Calculated properties

barium pernitride [I4/mmm, #139]
functional: r2SCAN+rVV10
volume per atom: 18 A^3/atom
experimental value: BaN2 (C2/c): volume = 18.39 Å³/atom (295 K, diffraction)

Lu4BiO4I [Cmmm, #65]
functional: DFT (r2SCAN)
volume per atom: 19 A^3/atom

CuSnTa2Se4 [R3m]
functional: DFT (r2SCAN)
volume per atom: 21 A^3/atom

LiHCl2 [P-421m]
functional: r2SCAN+rVV10
volume per atom: 18 A^3/atom